Computed values

Li2 Pb1 Ra1 Se4 in I-42m, no. 121; r²SCAN (remark: doubtful); low-frequency dielectric constant 11
Al1 Ga3 P2 Sb2 in C2, no. 5, -2% (100) biaxial strain; r²SCAN; low-frequency dielectric constant 13
Ag1 K1 O2 Tl2 in Cm, no. 8; r²SCAN; low-frequency dielectric constant 20
Cs1 I1 S3 in R3m, no. 160; r²SCAN (remark: doubtful); low-frequency dielectric constant 9
Na2 S4 Sc1 Y1 in P2/m, no. 10; GGA-PBEsol; low-frequency dielectric constant 15
titanium dioxide-B, under uniaxial strain of +1% in the [010] direction, other dimensions fixed; GGA-PBEsol; low-frequency dielectric constant 35; vs observed: unstrained TiO2 (tetragonal): static permittivity 100 (at 1 MHz)
Cs2 H6 Na1 Sc1 in Fm-3m, no. 225; GGA-PBEsol; low-frequency dielectric constant 10
Ba1 Cd2 O2 S2 Sr1 in P3m1, no. 156; r2SCAN+D3(BJ); low-frequency dielectric constant 10
zinc sulphide in P6_3mc, no. 186, +1% (0001) biaxial strain; GGA-PBEsol; low-frequency dielectric constant 9; vs observed: unstrained ZnS (zincblende, F-43m): static permittivity 7.9 (at 400 MHz)
N1 O1 V1 in P2_1/c, no. 14; GGA-PBEsol (remark: doubtful); low-frequency dielectric constant 39
fergusonite LaNbO4 in C2/c, +1.6% uniaxial strain along [001], other dimensions held; GGA-PBEsol; low-frequency dielectric constant 26; vs observed: unstrained LaNbO4 (C2/c): static permittivity 19.3 (powder, microwave dielectric measurement)
Br2 Cl1 Rb3 in P-3m1, no. 164; GGA-PBEsol; low-frequency dielectric constant 5
Fr3ScF6 in I4/m; r²SCAN; low-frequency dielectric constant 9
Al2 As1 In1 P2 in P3m1, no. 156; GGA-PBEsol; low-frequency dielectric constant 12
Ba2 Cl2 F1 H1 in P-4m2, no. 115; GGA-PBEsol; low-frequency dielectric constant 9
CdMg4S4Se in I-4m2, -4.5% biaxial strain in the (110) plane, other dimensions held; r²SCAN; low-frequency dielectric constant 6
wurtzite-derived Zn2PN3, -1% (010) biaxial strain; r²SCAN; low-frequency dielectric constant 10
zinc metasilicate in Amm2, no. 38; GGA-PBEsol; low-frequency dielectric constant 6
H1 Mg1 P1 Ra1 in P3m1, no. 156, -1% (0001) biaxial strain; GGA-PBEsol; low-frequency dielectric constant 15
MgAg2SiSSe3 in Cm; GGA-PBEsol (remark: doubtful); low-frequency dielectric constant 10
Al4SnSiSe2 in I-4; r²SCAN; low-frequency dielectric constant 13
Cd1 O2 Sr1 in Pnma, no. 62; r2SCAN+D3(BJ)-ATM (remark: doubtful); low-frequency dielectric constant 14
Au1 O2 Rh1 in P6_3/mmc, no. 194; GGA-PBEsol (remark: doubtful); low-frequency dielectric constant 17
Au1 Ca1 O2 in C2/m, no. 12; r2SCAN+D3(BJ)-ATM; low-frequency dielectric constant 16